Calculated properties

We ran r2SCAN+D4 on BiTeO3F in P2_1/c and found that its cell volume per atom is 15 A^3/atom.

We ran r2SCAN on LiCaB in Pnma and found that its cell volume per atom is 21 A^3/atom.

When Ga3Pd2Li in P-3m1 is calculated with r2SCAN, the cell volume per atom is 14 A^3/atom.

We ran HSE06+D3 on SnS in Pnma and found that its cell volume per atom is 23 A^3/atom. Experiment gives it a volume of 24.31 Å³/atom (diffraction).

We ran PBEsol on strontium gallium tantalate (Sr2GaTaO6) in I4/m and found that its cell volume per atom is 12 A^3/atom. Measurements on Sr2GaTaO6 (I4/m) find a volume of 12.27 Å³/atom (298 K, diffraction).

When AlYSi in P6_3/mmc is calculated with r2SCAN, the cell volume per atom is 20 A^3/atom. In the lab, AlYSi (Cmcm) shows a volume of 19.57 Å³/atom (diffraction).

We ran PBEsol on BaRhSn2Sb in I4mm and found that its cell volume per atom is 26 A^3/atom.

When OsRuSi2 in Fm-3m is calculated with r2SCAN, the cell volume per atom is 13 A^3/atom.

We ran PBEsol on Ti2O3 in P-4m2 and found that its cell volume per atom is 9 A^3/atom. Measurements on Ti2O3 (R-3c) find a volume of 10.53 Å³/atom (diffraction).

When Zr2S in Pnnm is calculated with r2SCAN+rVV10, the cell volume per atom is 19 A^3/atom.

We ran r2SCAN on B-tantalum pentoxide in C2/c and found that its cell volume per atom is 12 A^3/atom. Experiment gives Ta2O5 (Pmmm) a volume of 12.73 Å³/atom (diffraction).

We ran r2SCAN+rVV10 on Ti2K3O4F3 in Fmm2 and found that its cell volume per atom is 13 A^3/atom.

We ran r2SCAN on Sc(CN2)F in Pmmm and found that its cell volume per atom is 14 A^3/atom.

We ran r2SCAN+rVV10 on AgCu5BaP2 in P4/mmm and found that its cell volume per atom is 17 A^3/atom.

When LaI2Br in Cmcm is calculated with r2SCAN+rVV10, the cell volume per atom is 37 A^3/atom.

We ran r2SCAN on Zr2BeSi in Amm2 and found that its cell volume per atom is 17 A^3/atom.